Computed values

[SOGGA] A15 Cr3Si, substitutional Nb impurity at the Cr site (Nb_Cr), 1 in 24 (remark: doubtful: it includes the strain energy of another functional's geometry): ΔE_sub = 0.60 eV
[r2SCAN] CoAg in P-3m1, no. 164, substitutional Fe impurity at the Co site (Fe_Co) (3-fold site), 6.25% Fe: density of states within about 0.4 eV of the Fermi energy = 0.618 states/eV per atom, maximum local spin moment = 3.116 μ_B
[HSE06] Cu2Te2O5Cl2 in P-4 (remark: not the ground state): calculated gap between the highest occupied and lowest unoccupied levels = 3.042 eV, maximum local spin moment = 0.735 μ_B [experiment: ordered moment = 0.88 μB (single crystal, for Cu, 2 K, single-crystal neutron diffraction with polarimetry)]
[r2SCAN+rVV10] TiRh4Al3 in P4/mmm, no. 123: density of states within about 0.4 eV of the Fermi energy = 0.508 states/eV per atom
[r2SCAN] InAl3N3P in Pm, neutral P vacancy, 32-atom cell, from the pure elements: ΔE_f = 3.01 eV
[AM05] fcc Ru, (110) face, 12.0 Å film: density of states within about 0.2 eV of the Fermi energy = 1.186 states/eV per atom
[optB88-vdW] AgBO2 in I-42d, S substituting for O, 1 in 16 (remark: doubtful: it includes the strain energy of another functional's geometry): ΔE_sub = 2.09 eV
[PBEsol] Ni6InSn in P4/mmm, no. 123, substitutional Fe impurity at the Ni site (Fe_Ni) (next to 2 In, 8 Ni and 2 Sn), 1 in 24: density of states within about 0.4 eV of the Fermi energy = 0.970 states/eV per atom, spin polarisation of the electronic states near the Fermi level = -22.44 %, net spin magnetic moment per cell = 5.836 μ_B, maximum local spin moment = 2.761 μ_B